Calculated properties

A neutral missing Co atom (4-fold site) in cubic Co₃O₄ (28-atom simulation cell) was studied in GGA-PBE (remark: doubtful: the moment doesn't fit the electron count, so bands are partly filled on this k-mesh), where its total magnetic moment per cell equals 1.672 Bohr magnetons and its maximum local spin moment equals 2.352 Bohr magnetons.
Within PET-MAD-S 1.6+D3(BJ) (machine-learned potential), ZrSn₃Se₃S₅ (P1, no. 1) is found to have a bulk modulus K of 36 GPa.
A Fe atom occupying a Ni lattice site in half-Heusler NiZnSb (substituted fraction x = 1/8) was studied in GGA-PBEsol, where its a-axis length equals 5.861 Å, its mean dopant-site bond length (CN = 8) equals 2.542 Å and its ΔV/V (per-atom volumes) equals 0.282 %.
Within LDA, a zinc blende ZnSe(110) slab (F-43m, no. 216) (15.9 Å thick) is found to have an EA of 4.38 eV. Experiment gives it an electron affinity of 4.12 eV ((110) face, photoemission ionisation energy minus band gap).
Within r²SCAN, Hf₃Ta₉In₁₀ (C2/m, no. 12) (remark: doubtful: it includes the strain energy of another functional's geometry) is found to have an energy relative to the composition-weighted average of Ta₆In₅ and Hf₆In₅ in their P63/mmc forms of -2.036 meV atom⁻¹.
An In atom occupying a Li lattice site in LiHg₃ (P6₃/mmc, no. 194) (+1.2% biaxial strain in the (0001) plane, 1/6 doping) was studied in optB88-vdW (remark: doubtful: it includes the strain energy of another functional's geometry), where its substitution energy E_sub equals 1.19 eV.
a RuIr(11-20) slab (P-6m2, no. 187) (6.8 Å thick) was studied in rVV10, where its work function equals 4.90 eV.
Within PET-MAD-S 1.6 (machine-learned potential), a Ge atom occupying a Si lattice site in Mn5Si3-type Y₅Si₃ (substituted fraction x = 1/12) is found to have a substitution energy E_sub of -0.38 eV.
A 2D sheet of ZnSn₃O₄ (I4mm, no. 107) (3-layer) was studied in LDA, where its hole eff. mass (directional harmonic avg.) equals 0.969 mₑ.
Within LDA, a neutral missing Sb atom (site 1 of 2) in Ga₂AsSb (R3m, no. 160) (32 atoms per supercell, pure elements as reference) (remark: doubtful: it includes the strain energy of another functional's geometry) is found to have an energy of formation of 2.59 eV.
Within GGA-PBEsol, a 2D sheet of Hf₄Se₅S₃ is found to have an ionisation energy of 5.67 eV.
GaAl₂As₃ (I-4m2, no. 119) was studied in GGA-PBEsol (remark: doubtful), where its static relative permittivity equals 12.8.
A neutral Pt-on-Pd antisite in L10 PdPt (Pd-rich case, periodic cell with 32 atoms) was studied in GGA-PBE, where its energy of formation equals 0.07 eV.
Within HSE06@PBE, the (110) surface of α-cristobalite SiO2 (P41212) (10.5 Å film) is found to have an ionisation energy of 7.31 eV. In experiments on SiO2 (amorphous), the ionisation energy is 9.4 eV.
Within r2SCAN+rVV10, a L12 AgPt₃(111) slab (9.1 Å thick) is found to have a DOS within ~0.2 eV of E_F of 0.787 states/eV per atom.
The (100) surface of TaTiSi2 (Cmmm) (10.5 Å film) was studied in MACE-MPA-0 (machine-learned potential), where its surface energy per unit area equals 2.05 J m⁻².